DFT results

According to DFT-PBEsol, GeSi2O6 in C2 (+2.4% uniaxial strain along [100], other dimensions held) has a CBM effective mass of 0.53 m_0.
At the DFT-PBEsol level, the scandium aluminum nitride Sc2AlN3 in C2/m (C2/m site ordering, fraction of unlike pairs = 44%) shows a cell volume per atom of 10.2 Å^3/atom.
Measurements on unstrained MoS2 (R3m) find a volume of 17.73 Å³/atom (diffraction). At the DFT (LDA) level, 3R-molybdenum disulphide (ε_biax = +0.75% in the (0001) plane) shows a cell volume per atom of 17.0 Å^3/atom.
According to DFT (r2SCAN), the lithium lead germanide LiPbGe in P63/mmc has a frequency of the lowest Γ-point optical mode (negative values denote imaginary frequencies) of 25.68 cm⁻¹.